DFT results

Formula; Symmetry; System; measured; Functional; Remark; Mean atomic volume [Å³ per atom]
orthorhombic La3ZnCd; Cmcm; -; -; HISS; -; 31.6
monoclinic Na2BiInTe4; P2/m; -; -; r2SCAN+rVV10+SOC; -; 31.1
trigonal Ga3AsSb2; P3m1; -; -; r2SCAN+SOC; -; 26.8
cubic TiNbMo4; F-43m; -; -; DFT (PBEsol); -; 16.6
In4AlP3Sb2; Imm2; -; -; PET-OMat-S (machine-learned potential); -; 28.9
monoclinic Nb2S5; C2/m; -; -; r2SCAN meta-GGA; doubtful: it relaxed to a cell whose proportions differ from the given one's by over 8%; 28.8
hexagonal CaYS2; P63/mmc; -; -; mBEEF; -; 22.5
TaMo4; R-3m; -; -; r2SCAN meta-GGA; -; 16.0
Bi2O2Se; I4/mmm; -3% biaxial strain in the (110) plane; unstrained Bi2O2Se (I4/mmm): volume 18.49 Å³/atom (diffraction); r2SCAN meta-GGA; -; 17.9
Lu2InS; R-3m; -; -; r2SCAN+rVV10; -; 22.7
trigonal SnGe7C4; P3m1; -; -; DFT (PBEsol); -; 15.8
CuAgHgSiTe4; I-4; -; -; HSE12; -; 29.7
orthorhombic LaIBr2; Cmc21; -; -; optB88-vdW; -; 34.6
CsLiZnO2; I-4m2; -; -; DFT-LDA; -; 14.1
SrCO3; R3m; -; SrCO3 (Pnma): volume 12.95 Å³/atom (diffraction); PBEsol+D3(BJ); -; 12.0
tetragonal Ag2CdSiSe4; I-42m; -; -; DFT-LDA; -; 24.1
trigonal Ga3AlP2Sb2; P3m1; -; -; HSE06 hybrid DFT; -; 24.6
rhombohedral graphite (carbon); R-3m; biaxially strained by -3.6% in the (0001) plane; unstrained C (R-3m): volume 8.74 Å³/atom (diffraction); GFN1-xTB (tight binding); -; 8.0
tetragonal TaWN; P4/nmm; -; -; r2SCAN meta-GGA; -; 12.4
AgInSe2; R-3m; -1.5% uniaxial strain along [1-100]; unstrained AgInSe2 (I-42d): volume 27.00 Å³/atom (diffraction); r2SCAN meta-GGA; -; 22.4
cubic La3AlC; Pm-3m; -; -; r2SCAN meta-GGA; -; 28.4
MoNi2Al; P4/mmm; -; -; SCAN+rVV10; -; 12.1
hcp indium; -; -; In (I4/mmm): volume 26.14 Å³/atom (diffraction); mBEEF; -; 26.4
orthorhombic WAl3; Pmm2; -; -; BEEF-vdW; -; 15.4
monoclinic TeCl3; Cm; -; -; MACE-MPA-0+D3(BJ) (machine-learned potential); -; 32.7
trigonal MoSiGe; P3212; biaxially strained by +0.75% in the (0001) plane; -; DFT (PBEsol); -; 14.2
ZnSc2O4 spinel; -; -; -; PET-MAD-S 1.6 (machine-learned potential); -; 11.8
triclinic V5Pt; P-1; -; -; HSE12; -; 13.2
cubic Y3FeSb; Pm-3m; -; -; DFT (PBEsol); -; 25.2
rhombohedral potassium bifluoride; R-3m; -; KHF2 (I4/mcm): volume 13.68 Å³/atom (diffraction); SCAN+rVV10; -; 16.5
Mo3WO12; Cm; at 4 GPa; -; DFT (PBEsol); -; 13.6
rhombohedral HfTeH2; R3m; -; -; PBEsol+D3(BJ)+SOC; -; 12.8